First-principles data

rhombohedral diarsenic tritelluride, two-dimensional structure, 2 ML by DFT-LDA => cleaving energy 0.35 J/m^2
VCo$_8$ intermetallic (I4/mmm) by MACE-MPA-0 (machine-learned potential) => lowest zone-center optical phonon frequency (negative if imaginary) 161.7 cm⁻¹
CoNiInSb (cobalt nickel indium antimonide) (P2$_1$), (0 0 1) facet, 15.3 Å thick film by r²SCAN => mean nearest-neighbour (NN) spacing 2.506 angstrom, extent of the slab's atomic coordinates along the surface normal 14.95 angstrom, separation of the closest pair of atoms 2.437 angstrom
CuSbSe(1 0 0) surface (Pmn2$_1$), 3.8 Å thick film by GGA-PBEsol => surface formation energy 0.46 J/m^2
fcc elemental ruthenium(1 1 0) surface, 4.0 Å thick film by r²SCAN => average DOS within approximately ±0.2 eV of the Fermi level 1.482 states/eV per atom
Zr3Au2In (P4/mmm), (110) surface, 8.7 Å film by PET-OMAD-S (machine-learned potential) => surface formation energy 1.42 J/m^2
Hf3Si2 (P4/mbm), Na substituting for Hf (6-fold site), 1 in 18 by r²SCAN => substitution energy E$_{sub}$ 3.22 eV
ordered Hf$_{0.2}$Ti$_{0.8}$N(0 1 0) surface (Immm), 8.6 Å thick film by GGA-PBEsol => surface formation energy 1.58 J/m^2
BaZnSn$_2$ intermetallic (Cmcm), (0 0 1) facet, 9.5 Å thick film by GGA-PBEsol => surface formation energy 0.63 J/m^2
Ti2TaZn (P4/mmm), (110) surface, 4.5 Å film by GGA-PBEsol => E$_{vac}$ − E$_F$ 4.29 eV
Cd$_2$HgS$_3$ (cadmium mercury sulfide) (P3m1), (11$\bar{2}$0) facet, 4.1 Å thick film by SCAN => E$_{vac}$ − E$_{VBM}$ 6.05 eV
Hf$_2$Zr$_2$Ti$_3$N$_7$ (hafnium zirconium titanium nitride) (R3m) by r²SCAN => average DOS within approximately ±0.4 eV of the Fermi level 0.359 states/eV per atom
MnNi$_3$ intermetallic (P6$_3$/mmc), Fe incorporated on the Mn sublattice (Fe$_{Mn}$), 1 in every 6 substituted by r²SCAN => substitution energy E$_{sub}$ 0.23 eV
tellurium(VI) oxide (C2/m), two-dimensional structure, number of layers: 1 by evGW0@r2SCAN => computed VBM–CBM gap 7.02 eV; vs experimental value: bulk TeO3 (VF3-type rhombohedral (phase I, beta-TeO3), R-3c): band gap = 3.25 eV (powder)
Mg$_2$Y$_3$Sc intermetallic (P4/mmm), (1 0 1) facet, 10.4 Å thick film by GGA-PBEsol => average DOS within approximately ±0.2 eV of the Fermi level 1.527 states/eV per atom
LiCl$_2$ (lithium chloride) (P$\bar{1}$), neutral vacant Cl site (Va$_{Cl}$) (1-fold site), 24-atom host supercell by HSE (remark: doubtful) => computed largest spacing between adjacent energy levels near the Fermi level 2.608 eV
Hf$_4$SnSe$_9$Te (Cm), two-dimensional structure, number of layers: 1 by HSE06+D3 => mean nearest-neighbour (NN) spacing 2.667 angstrom, z$_{max}$ − z$_{min}$ of the atomic positions 3.591 angstrom, a 3.779 angstrom, cell length b 32.81 angstrom
TiW3N4 (Imm2), (100) surface, 5.7 Å film by r²SCAN => E$_{vac}$ − E$_F$ 4.54 eV
zirconium disulphide(0 0 1) surface (Fd$\bar{3}$m), 7.7 Å thick film by r²SCAN => surface formation energy 0.56 J/m^2
Bi$_2$Sb$_6$Te$_9$S$_3$ (Pm) by r²SCAN => effective mass of electrons 0.22 m0
Li7TaO6 (R3), Ge substituting for Li (site 1 of 3), 1 in 14 by r²SCAN (remark: doubtful: two programs disagree under PBEsol) => highest spin moment of any atom 0.669 Bohr magnetons
Zr$_4$TiIn$_3$ intermetallic (I4/mmm) by r2SCAN+SOC => average DOS within approximately ±0.2 eV of the Fermi level 0.933 states/eV per atom
C49 TiSi2 (Cmcm), (110) surface, 13.6 Å film by HSE => computed VBM–CBM gap 0.00 eV; vs experimental value: bulk TiSi2 (C49, Cmcm): band gap = 0 eV (metallic, no gap)
Ti$_2$Sn intermetallic (P6$_3$/mmc), Cu incorporated on the Sn sublattice (Cu$_{Sn}$), 1 in every 12 substituted by r2SCAN+rVV10 => average DOS within approximately ±0.4 eV of the Fermi level 0.866 states/eV per atom